Simulation summary

Experiment gives unstrained AgSbS2 (phase not stated) a density of 5.2 g/cm³. According to hybrid DFT (HSE06), AgSbS2 [Pnma] (+1% biaxial strain in the (010) plane) has an a-axis length of 6.356 Å, a b-axis lattice constant of 3.859 Å, a length of lattice vector c of 15.84 Å, a density of 5.023 g/cm³, a mean distance to the closest neighbouring atom of 2.497 Å and a minimum distance from Ag to its nearest neighbors of 2.573 Å.
In the lab, C4H10N4O2 (P-1) shows a = 5.112, b = 7.944, c = 9.247 Å (295 K, X-ray diffraction, on the paper's own axes). At the HSE06+D3 level, C4H10N4O2 [#2] (at 2 GPa) shows an a-axis length of 4.934 Å, a b-axis lattice constant of 7.652 Å, a length of lattice vector c of 8.640 Å, a density of 1.618 g/cm³, a mean distance to the closest neighbouring atom of 1.086 Å and a minimum distance from N to its nearest neighbors of 1.007 Å.
At the rev-vdW-DF2 level, Hf2ZrTiSe8 [C2/m] shows an a-axis length of 12.80 Å, a b-axis lattice constant of 7.389 Å, a length of lattice vector c of 7.621 Å, a density of 6.273 g/cm³, a mean distance to the closest neighbouring atom of 2.626 Å and a cell angle beta (conventional cell) of 124.0 °.
According to DFT (r2SCAN), Ba6GaBiSb [#174] has an a-axis length of 9.190 Å, a length of lattice vector c of 5.281 Å, a density of 5.263 g/cm³ and a mean distance to the closest neighbouring atom of 3.599 Å.
According to hybrid DFT (HSE06), ZnSnP14 [#62] (-1.5% uniaxial strain along [010]) has an a-axis length of 13.02 Å, a b-axis lattice constant of 9.649 Å, a length of lattice vector c of 10.75 Å, a density of 3.039 g/cm³, a mean distance to the closest neighbouring atom of 2.231 Å and a minimum distance from Zn to its nearest neighbors of 2.433 Å.
When C18H10Cl2O2S2 (P-1) is measured, a = 3.861, b = 8.825, c = 11.232 Å (single crystal, 130 K, single-crystal X-ray diffraction, on the paper's own axes). At the HSE06+D3 level, C18H10Cl2O2S2 [P-1] (at 4 GPa) shows an a-axis length of 3.567 Å, a b-axis lattice constant of 8.399 Å, a length of lattice vector c of 10.85 Å, a density of 2.019 g/cm³, a mean distance to the closest neighbouring atom of 1.260 Å and a minimum distance from O to its nearest neighbors of 1.224 Å.
According to DFT (r2SCAN), HfZrPt12In2 [#139] (+1.5% biaxial strain in the (110) plane) has an a-axis length of 5.680 Å, a length of lattice vector c of 16.24 Å, a density of 18.02 g/cm³, a mean distance to the closest neighbouring atom of 2.810 Å, a minimum distance from In to its nearest neighbors of 2.840 Å and a distance from In to its farthest first-shell neighbor of 2.913 Å.
In the lab, unstrained MgAl2O4 (fcc, Fd-3m) shows a = 8.08 Å (298 K). In the lab, unstrained MgAl2O4 (spinel, Fd-3m) shows a density of 3.583 g/cm³ (299 K, X-ray diffraction). At the hybrid DFT (HSE06) level, MgAl2O4 spinel (-0.75% uniaxial strain along [111]) shows an a-axis length of 8.067 Å, a density of 3.600 g/cm³, a mean distance to the closest neighbouring atom of 1.915 Å, a minimum distance from Al to its nearest neighbors of 1.912 Å, a distance from Al to its farthest first-shell neighbor of 1.917 Å and a mean transverse normal strain of 0.149 %.
According to DFT-PBEsol, Co2Pt3Ni2 [#107] has an a-axis length of 2.656 Å, a length of lattice vector c of 24.94 Å, a density of 15.49 g/cm³ and a mean distance to the closest neighbouring atom of 2.531 Å.
According to DFT (r2SCAN), Ni6AlTe2 [#107] (+1.5% uniaxial strain along [001]) has an a-axis length of 3.680 Å, a length of lattice vector c of 19.09 Å, a density of 8.146 g/cm³, a mean distance to the closest neighbouring atom of 2.491 Å, a minimum distance from Ni to its nearest neighbors of 2.470 Å and a distance from Ni to its farthest first-shell neighbor of 2.735 Å.
According to HSE06+D3, Sn3SiS4Se4 [P2/m] has an a-axis length of 6.323 Å, a b-axis lattice constant of 3.648 Å, a length of lattice vector c of 12.56 Å, a density of 4.748 g/cm³, a mean distance to the closest neighbouring atom of 2.506 Å and a cell angle beta (conventional cell) of 91.01 °.
Experimentally, unstrained NbCrN (Z-phase, P4/nmm) has a = 3.037, c = 7.391 Å. According to DFT (r2SCAN), Z phase (NbCrN) (+0.5% uniaxial strain along [110]) has an a-axis length of 3.013 Å, a length of lattice vector c of 7.350 Å, a density of 7.912 g/cm³, a mean distance to the closest neighbouring atom of 2.077 Å, a minimum distance from Nb to its nearest neighbors of 2.145 Å and a distance from Nb to its farthest first-shell neighbor of 2.323 Å.
At the DFT (r2SCAN) level, YFeGa [P4/nmm] (-2% biaxial strain in the (110) plane) shows an a-axis length of 4.227 Å, a length of lattice vector c of 6.125 Å, a density of 6.510 g/cm³, a mean distance to the closest neighbouring atom of 2.544 Å, a minimum distance from Ga to its nearest neighbors of 2.413 Å and a distance from Ga to its farthest first-shell neighbor of 2.413 Å.
According to DFT (r2SCAN), BaPd2S4 [P21/m] (+0.8% biaxial strain in the (001) plane) has an a-axis length of 6.805 Å, a b-axis lattice constant of 6.871 Å, a length of lattice vector c of 7.191 Å, a density of 5.028 g/cm³, a mean distance to the closest neighbouring atom of 2.383 Å and a minimum distance from Pd to its nearest neighbors of 2.334 Å.
At the rev-vdW-DF2 level, CuIrCl6 [#12] shows an a-axis length of 6.224 Å, a b-axis lattice constant of 9.977 Å, a length of lattice vector c of 6.187 Å, a density of 4.418 g/cm³, a mean distance to the closest neighbouring atom of 2.297 Å and a cell angle beta (conventional cell) of 113.6 °.
At the HSE06+D3 level, C12H10Cl2ZnN2O4 [#2] (-1.5% uniaxial strain along [100]) shows an a-axis length of 3.550 Å, a b-axis lattice constant of 6.631 Å, a length of lattice vector c of 14.05 Å, a density of 1.967 g/cm³, a mean distance to the closest neighbouring atom of 1.253 Å and a minimum distance from O to its nearest neighbors of 1.015 Å.